Simulation summary

Crystal; Symmetry; System; Method; Remark; Result; experimental value
NiAgSbBr; R3m; P = 4.5 GPa; PBE; -; "DOS near EF (about ±0.2 eV) 0.579 states/eV per atom; avg. Fermi velocity vF 3.791 10⁵ m/s"; -
FeSb2; I4/mcm; -; optB86b-vdW; -; "DOS near EF (about ±0.2 eV) 0.851 states/eV per atom; maximum atom-resolved spin moment 1.321 μ_B"; -
TaCr; Cmmm; with the lattice vectors of GaTa; PBE; -; "DOS near EF (about ±0.2 eV) 1.126 states/eV per atom; avg. Fermi velocity vF 4.023 10⁵ m/s; maximum atom-resolved spin moment 0.000 μ_B"; -
SnWS3Se; -; nanosheet; r2SCAN; -; DOS near EF (about ±0.2 eV) 0.266 states/eV per atom; -
SnRuPb2O6; I4/m; -; PBE; -; "DOS near EF (about ±0.2 eV) 0.432 states/eV per atom; electron spin polarization in an energy window around EF -92.17 %; maximum atom-resolved spin moment 1.394 μ_B"; -
tetragonal RhTi; -; +2.4% (001) biaxial strain; r2SCAN; -; "DOS near EF (about ±0.2 eV) 1.216 states/eV per atom; avg. Fermi velocity vF 3.619 10⁵ m/s; half-trace of the in-plane stress tensor (compression negative) 2.670 GPa"; -
NiIrRu2; P2/m; -; LAK; -; "DOS near EF (about ±0.2 eV) 1.226 states/eV per atom; avg. Fermi velocity vF 3.922 10⁵ m/s"; -
WP; P-6m2; -; RPBE; -; "DOS near EF (about ±0.2 eV) 0.407 states/eV per atom; avg. Fermi velocity vF 6.461 10⁵ m/s"; -
Bi5Au2; I4/mmm; P = 8 GPa; TPSS; -; DOS near EF (about ±0.2 eV) 0.505 states/eV per atom; -
ThSi; P63/mmc; B4-type starting model; optB88-vdW; -; "DOS near EF (about ±0.2 eV) 0.296 states/eV per atom; avg. Fermi velocity vF 2.774 10⁵ m/s"; -
Nb3Se4; -; nanosheet, with the lattice vectors of Bi3Se4; WC; -; DOS near EF (about ±0.2 eV) 0.884 states/eV per atom; -
SnCuAg2; P3m1; -; r²SCAN+rVV10; -; DOS near EF (about ±0.2 eV) 0.340 states/eV per atom; -
NiPt2Fe; P4/mmm; -; PBEsol; doubtful; "DOS near EF (about ±0.2 eV) 0.824 states/eV per atom; avg. Fermi velocity vF 3.339 10⁵ m/s"; -
TiWO5; Amm2; +2.4% biaxial strain in the (001) plane; PBEsol; doubtful: the average over energy may be far from the value at the Fermi level itself, and can even change the other way; DOS near EF (about ±0.2 eV) 0.087 states/eV per atom; -
Pd6GeSi2; P-6; +3% (0001) biaxial strain; PBEsol; doubtful: the k-mesh, or the interpolation on it, may be too coarse; DOS near EF (about ±0.2 eV) 0.218 states/eV per atom; -
VTiTe4; -; nanosheet; PBE; -; "DOS near EF (about ±0.2 eV) 0.564 states/eV per atom; electron spin polarization in an energy window around EF 30.70 %; maximum atom-resolved spin moment 1.206 μ_B"; -
ordered Sn0.4Ge0.2Si0.4; R3m; -1% (0001) biaxial strain; LAK; -; DOS near EF (about ±0.2 eV) 0.012 states/eV per atom; -
VZrN2; P4/mmm; -; PBEsol; -; "DOS near EF (about ±0.2 eV) 0.734 states/eV per atom; avg. Fermi velocity vF 4.220 10⁵ m/s; electron spin polarization in an energy window around EF 33.75 %; maximum atom-resolved spin moment 0.723 μ_B"; -
Ti4CN3; Pm-3m; +1% uniaxial strain along [110]; rVV10; -; DOS near EF (about ±0.2 eV) 0.375 states/eV per atom; -
CdSnPBi; R3m; -; PBEsol; doubtful; DOS near EF (about ±0.2 eV) 0.059 states/eV per atom; -
ordered Hf0.5Zr0.25Ti0.25N; Cmmm; [001]–[010] shear strain: +3.6%; WC; -; DOS near EF (about ±0.2 eV) 0.356 states/eV per atom; -
TiSi; Cmmm; -; PBE; -; DOS near EF (about ±0.2 eV) 0.560 states/eV per atom; -
WGeSi; I4mm; +3% biaxial strain in the (001) plane; SCAN; -; DOS near EF (about ±0.2 eV) 0.094 states/eV per atom; -
SnTaTiSe6; P3m1; P = 4 GPa; PBE+D3(BJ); -; DOS near EF (about ±0.2 eV) 0.341 states/eV per atom; -
WFeBa2O6 double perovskite; Fm-3m; -; LAK; -; "DOS near EF (about ±0.2 eV) 0.191 states/eV per atom; electron spin polarization in an energy window around EF -100 %; maximum atom-resolved spin moment 3.878 μ_B"; WFeBa2O6 (I4/m): ordered moment = 3.49 μB (for Fe, 10 K, neutron powder diffraction)
double perovskite WCoBa2O6; -; (001) biaxial strain, ε∥ = +1.5%, ε⊥ = 0; r²SCAN+rVV10; doubtful: the cells may be in different spin or electronic states, so their differences needn't come from the stated change; DOS near EF (about ±0.2 eV) 0.316 states/eV per atom; -
Mn3Ag2Cu5; P4/mmm; +1.6% biaxial strain in the (001) plane, other dimensions held; LDA; -; "DOS near EF (about ±0.2 eV) 0.656 states/eV per atom; electron spin polarization in an energy window around EF -57.23 %; maximum atom-resolved spin moment 3.251 μ_B"; -
ordered Hg0.5Zn0.5Se; C2/m; -; r²SCAN+rVV10; -; DOS near EF (about ±0.2 eV) 0.345 states/eV per atom; -
CsCl-type TlCa; Pm-3m; [001]–[110] shear strain: +2.25%; PBE; -; "DOS near EF (about ±0.2 eV) 0.520 states/eV per atom; avg. Fermi velocity vF 8.937 10⁵ m/s; strain-induced change in total energy 1.382 meV per atom; shear stress 0.645 GPa"; -
hexagonal NiTe; -; -1% [0001] uniaxial strain; LDA; -; "DOS near EF (about ±0.2 eV) 0.597 states/eV per atom; strain-induced change in total energy 0.772 meV per atom; uniaxial tensile stress (negative in compression) -1.238 GPa"; -
FeCo2Ni; P-6m2; -; PBEsol; doubtful; DOS near EF (about ±0.2 eV) 1.083 states/eV per atom; -
Sn5Si2C; P3m1; -; PBEsol; -; DOS near EF (about ±0.2 eV) 0.311 states/eV per atom; -